Calculated properties

* AlPO4 (I-4): r²SCAN smallest zone-centre mode Grüneisen parameter γi (ω > 50 cm⁻¹) -0.25, mode Grüneisen parameter of the highest-frequency zone-center phonon -0.25, pressure coefficient of the highest zone-center phonon frequency -14.92 cm⁻¹ per GPa, highest Γ-point phonon frequency without LO–TO splitting 1118 cm⁻¹, pressure coefficient of the highest-frequency Raman-active mode -14.92 cm⁻¹ per GPa, bulk modulus from hydrostatic compression 19 GPa
* In2GeTe (I-42d): HSE06 (remark: k-mesh untested) a-axis lattice thermal conductivity at room temperature (BTE, HSE06) 5.71 W/mK, κ_lat along the b axis at room temperature from the phonon Boltzmann equation in HSE06 5.71 W/mK, lattice thermal cond. κ_latt ∥ c (T = 300 K, HSE06, Boltzmann eq.) 5.09 W/mK, average lattice thermal conductivity without isotope scattering at room temperature from the Boltzmann transport equation using HSE06 5.57 W/mK, phonon thermal conductivity in the direction of highest conductivity at room temperature from HSE06 Boltzmann transport calculations 5.71 W/mK
* Mn5Si3-type Y5Si3, (10-10) facet: r²SCAN surface formation energy 1.39 J m-2
* cubic Na3LaO3 (#221): r²SCAN lattice thermal conductivity along the most conductive direction at room temperature (BTE, r2SCAN) 5.63 W/mK
* BiAsTe3 (R3m): optB86b-vdW formation energy -0.10 eV atom⁻¹
* tetragonal Lu11Ge10 (#139): r²SCAN, from the optical spectrum plasma frequency of the Drude term 1.55 eV
* monoclinic W3As2O12 (#14): HSE06 cell volume per atom 14.9 Å³/atom
* AgCd2GaTe4 (Cm): HSE06 calculated Eg (direct) 0.39 eV
* Rb6Si10O23 (Amm2): r²SCANh clamped-ion dielectric permittivity ε(∞) 2.33, minimum optical phonon frequency at q = 0 36 cm⁻¹, maximum zone-center phonon frequency with LO-TO splitting 1170 cm⁻¹
* rock salt PbPo: HSE06 calculated Eg (direct) 0.70 eV
* Ba3BP3O12 (Ibca), (010) surface: r²SCAN surface formation energy 0.37 J m-2
* monoclinic Pb2TiO(AsO4)2 (#14): HSE06 calculated Eg (direct) 4.13 eV, ρ 6.52 g cm⁻³, energy above the lowest-energy combination of other phases 9 meV per atom
* triclinic K2Te3O7 (#2), (1-10) facet: r²SCAN surface formation energy 0.26 J m-2
* wurtzite LaN: r²SCAN's bands fitted to HSE06's (with spin-orbit coupling) Eg used (HSE06+SOC) 2.16 eV
* Sm2(CN2)3 (C2/m): Meep, on r²SCAN with the gap of HSE06 wire-grid ER (193 nm) 29.8 dB, optical transmittance of the wire grid at a wavelength of 193 nm 28 %
* tetragonal Sr3In2 (#139): r²SCAN+rVV10 shear modulus G 16 GPa, Young's modulus 38 GPa
* HfZr2O (C2/c): Meep, on r²SCAN+rVV10 dense-line contrast of the mask 94.0 %, two-pitch best-focus delta of the mask 8.2 nm
* MgCd3Se4 (P-43m): r²SCAN+rVV10 shear modulus G 15 GPa, Young's modulus 41 GPa
* Zr5O2N5 (C2/m), (101) surface: r²SCAN surface formation energy 1.36 J m-2
* rhombohedral K4Fe3F12 (#166): r²SCAN+U (remark: the magnetic order is undecided) maximum local moment m_max 4.00 μB, μ_0M_s 0.26 T, E(lowest non-FM order) − E(FM) -47 meV per magnetic atom [experiment: net moment = 0.285 μB/atom (at 10 K, by magnetisation and neutron diffraction, on a powder)]
* triclinic Ca3Fe2Re2O12 (#1): r²SCAN r2SCAN BTE mean free path Λ50 at 50% thermal conductivity accumulation at room temperature 26.2 nm, proportion of heat-carrying phonon scattering due to four-phonon interactions in an r2SCAN BTE calculation at room temperature 4.9 %
* tetragonal Ag2InGaS4 (#82): BSE on r²SCAN S K-edge XLD 0.06 Mb, redshift of the first sulfur K-edge peak from the conduction band onset by the Bethe-Salpeter equation -0.6 eV
* cubic Co2FeGa (#225): r²SCAN, with independent particles imaginary part of the film's refractive index at 365 nm 2.89, film n at 365 nm 1.97
* orthorhombic SbO(AsO4) (#19): HSE06, with r²SCAN's spin-orbit correction calculated photodiode band gap 3.96 eV
* triclinic K3Ge3N5 (#2): HSE06 calculated Eg (direct) 2.46 eV, calculated Eg^SOC 2.39 eV
* MgMnO4 (Cmcm): Boltzmann equation in r²SCAN+U (remark: without scattering by electrons or spins; metallic, and in good metals electrons carry most of the heat; the lattice part leaves out scattering by electrons, so may be too high) κ_lat anisotropy ratio (max/min) at room temperature from BTE calculations using r2SCAN with a Hubbard U correction 1.57, smallest principal value of the lattice thermal conductivity tensor at room temperature from the Boltzmann transport equation with r²SCAN+U 5.31 W/mK, average lattice thermal conductivity at room temperature (r2SCAN+U) 6.47 W/mK
* monoclinic LaTaN3 (#14): r²SCAN formation energy -1.37 eV atom⁻¹
* tetragonal Li2SrBi2 (#129), start: r²SCAN: G₀W₀@r²SCAN G0W0 electron lifetime at 2 eV 22.2 fs, single-shot GW inelastic MFP of excited electrons at 2 eV 10.2 nm, G0W0 quasiparticle lifetime of holes 2 eV below the Fermi level 2.2 fs, inelastic mean free path (IMFP) of 2 eV holes from G₀W₀ 1.1 nm, single-shot GW inelastic MFP of excited electrons at 5 eV 1.6 nm
* orthorhombic Pd6Se (#62): r²SCAN+rVV10 ρ 10.85 g cm⁻³, energy above the lowest-energy combination of other phases 87 meV per atom, cohesive energy of the solid 4.24 eV atom⁻¹, density of states at the Fermi level 0.67 per eV per atom
* orthorhombic YReO4 (#63), double counting: following, bands: r2scan, kelvin: 600, wavelength: 633: r²SCAN+DMFT at 600 K with no U on the anions paramagnetic gap from the DMFT optics calculation 0.0 eV, DMFT-calculated reflectivity R at λ = 633 nm 61 %, α_DMFT(λ = 633 nm) 41.8 per μm, DMFT optical spectral weight below 0.5 eV relative to band theory 91 %, solar absorptivity of the planar metal surface from dynamical mean-field theory 50 %, T_vis of a 10 nm film from DMFT 72.8 %
* CaZrN2 (R-3m): an optimally tuned hybrid (PBE-based) tuned short-range Hartree–Fock exchange fraction 14.6 %, second central moment of the Wannier function used in the tuning procedure 1.99 Å²
* rhombohedral RbBiTe2 (#166): derived from AMSET without the carriers' screening of phonons (r²SCAN's bands fitted to HSE06's, with spin-orbit coupling), and from the phonons' Boltzmann equation (r²SCAN+rVV10) figure of merit zT at 600 K and optimal hole doping, with κl scaled from its 300 K value 0.349